hcp Tm (P63/mmc) by RPBE => V/N 31.7 Å3/atom [measured: volume = 30.10 Å³/atom (diffraction)]
α-CdSO4 by PBE0 => V/N 12.6 Å3/atom [measured: volume = 12.12 Å³/atom (diffraction)]
alpha-Pt2Si by r2SCAN0 => V/N 15.1 Å3/atom [measured: volume = 15.49 Å³/atom (diffraction)]
InN by MACE-MPA-0 (a learned potential that was trained on PBE), at its own relaxed structure and not DFT's => V/N 16.2 Å3/atom [measured: volume = 15.39 Å³/atom (diffraction)]